First-principles data

SnSb₃ in #229 was studied in r2SCAN+rVV10, where its bulk modulus B equals 62 GPa.
AgHg₂InS₄ in #31 was studied in DFT (r2SCAN), where its bulk modulus B equals 58 GPa.
Within r2SCAN+rVV10, Hg₂ZnTe₃ in #9 is found to have a bulk modulus B of 46 GPa.
Within DFT (r2SCAN), Cu2Ni3Se8 in R-3m is found to have a bulk modulus B of 79 GPa.
K₂MgO₂ in #72 was studied in DFT (r2SCAN), where its bulk modulus B equals 50 GPa.
TiNiGa in #189 was studied in DFT-PBEsol, where its bulk modulus B equals 161 GPa.
Within DFT (r2SCAN), marcasite-type ruthenium dinitride is found to have a bulk modulus B of 311 GPa. Experimentally, it has a bulk modulus of 330 GPa (equation of state).
Within r2SCAN+rVV10, SnSiTe₃ in #162 is found to have a bulk modulus B of 26 GPa.